Crystal, Symmetry, System, Theory, Remark, Result, measured
Al2SSe2, Cm, on the lattice of Ga2SSe2, HSEsol, -, computed lowest direct band-gap energy E_dir 2.181 eV, -
ordered Zn0.5Cd0.5Se, Cm, at 1 GPa, evGW@r2SCAN, -, computed lowest direct band-gap energy E_dir 2.249 eV, "Zn0.5Cd0.5Se (alloy, F-43m) at ambient pressure: band gap = 2.1 eV (experimental value quoted from Adachi's 2009 compilation)"
W2InAlO8, P-3m1, -, DFT-HSE06, -, computed lowest direct band-gap energy E_dir 5.448 eV, -
Cd3BeSTe3, P3m1, -, PBE0+SOC, -, computed lowest direct band-gap energy E_dir 1.600 eV, -
AgBO2, C2/c, -, r2SCAN+rVV10, -, computed lowest direct band-gap energy E_dir 2.002 eV, -
Ba2LaTaO6, R-3, +2.4% uniaxial strain along [1-100], ωB97X, "doubtful: the cells may differ in a second way, such as a distortion that only some of them made, so their differences needn't come from the stated change", computed lowest direct band-gap energy E_dir 10.29 eV, -
PtZr2S3Se3, P3m1, -, HSE06+D3(BJ), -, computed lowest direct band-gap energy E_dir 1.326 eV; hole effective mass mh* harmonically averaged over directions 0.530 m₀; Hill shear modulus 36.14 GPa; aggregate Young's modulus Y (VRH) 87.67 GPa; elastic constant C11 159.5 GPa; elastic constant C12 36.58 GPa, -
alpha-Bi2O3, -, "+1.6% biaxial strain in the (001) plane, other dimensions held", B3LYP, -, computed lowest direct band-gap energy E_dir 4.094 eV, "unstrained Bi2O3 (β, tetragonal, P-421c): band gap = 2.58 eV"
hexagonal ZnS, -, +4.5% shear strain between [0001] and [11-20], PBEsol+D3(BJ), -, computed lowest direct band-gap energy E_dir 1.946 eV, "unstrained ZnS (2H, P63mc): band gap = 3.91 eV (2 K, gap at Gamma)"
AcZn2PN4, I-42m, -, TASK, -, computed lowest direct band-gap energy E_dir 2.899 eV, -
Na3TeF, Pm-3m, +2.4% uniaxial strain along [111], DFT-PBEsol, -, computed lowest direct band-gap energy E_dir 2.375 eV, -
GaMnTi, I4mm, on the lattice of VMnGa, DFT-HSE06, doubtful: the gap is so narrow that the bands may be crossed or inverted, computed lowest direct band-gap energy E_dir 0.478 eV, -
ordered Rb0.8K0.2H, R-3m, -1% biaxial strain in the (0001) plane, AM05, -, computed lowest direct band-gap energy E_dir 2.903 eV, -
GaCd2AgTe4, I-42m, +0.5% biaxial strain in the (001) plane, DFT-HSE06, -, computed lowest direct band-gap energy E_dir 1.320 eV; energy relative to the unstrained structure 0.229 meV/atom; average of the two in-plane principal stresses (tension taken as positive) 0.221 GPa, -
PtSnZrS6, P3m1, +2.25% shear strain between [1-100] and [0001], HSE06+D3(BJ), -, computed lowest direct band-gap energy E_dir 1.830 eV; energy relative to the unstrained structure 0.566 meV/atom; σ_shear 0.386 GPa, -
B2AsSb, R3m, +1.5% uniaxial strain along [1-100], GW (G₀W₀@HSE06), -, computed lowest direct band-gap energy E_dir 2.145 eV, -
ordered Mg0.25Cd0.75S, C2/m, on the lattice of MgCd3Se4, DFT (LDA), -, computed lowest direct band-gap energy E_dir 0.929 eV, -
Al2GaP3, C2221, -, mTASK, -, computed lowest direct band-gap energy E_dir 2.811 eV, -
CN6O, Pnma, -, HSE06+D3(BJ), -, computed lowest direct band-gap energy E_dir 5.198 eV, -
Ba4CaSe5, R-3m, -, r2SCANh, -, computed lowest direct band-gap energy E_dir 3.207 eV, -
K2NiF4-type MgRb2F4, -, +3% uniaxial strain along [100], DFT-HSE06, -, computed lowest direct band-gap energy E_dir 8.523 eV; energy relative to the unstrained structure 2.809 meV/atom; σ_uniaxial (tensile > 0) 1.754 GPa, -
CGe, C2/m, -, HISS, -, computed lowest direct band-gap energy E_dir 2.384 eV, -
AlGa5In2P8, P3m1, -, HISS+SOC, -, computed lowest direct band-gap energy E_dir 1.845 eV, -
Ge2P2Te5, P-3m1, on the lattice of Ge2As2Te5, DFT-HSE06, -, computed lowest direct band-gap energy E_dir 0.490 eV, -
RbIF, I4/mmm, -, r2SCAN+SOC, -, computed lowest direct band-gap energy E_dir 1.526 eV, -
Sc2CsRbSe4, P-6m2, -, TM, -, computed lowest direct band-gap energy E_dir 2.098 eV, -
PtSrO3, P63mc, on the lattice of SrNiO3, PBEsol+U, doubtful: the gap is so narrow that the bands may be crossed or inverted, computed lowest direct band-gap energy E_dir 0.414 eV, -
AgAcOS, P4/nmm, on the lattice of AcAgOSe, DFT-HSE06, -, computed lowest direct band-gap energy E_dir 2.019 eV, -
In4S2Te3Se, P1, -, GLLB-SC, -, computed lowest direct band-gap energy E_dir 1.982 eV, -
CdSe, R3m, on the lattice of CdS, GW (G₀W₀@r2SCAN), -, computed lowest direct band-gap energy E_dir 1.752 eV, unstrained CdSe (P63mc): band gap = 1.7 eV (bulk)
Y4Se3SCl4, Fmm2, +0.75% shear strain between [100] and [001], vdW-DF, -, computed lowest direct band-gap energy E_dir 2.518 eV, -
beta-Mo2HfO8, -, -2% biaxial strain in the (001) plane, WC, -, computed lowest direct band-gap energy E_dir 2.936 eV, -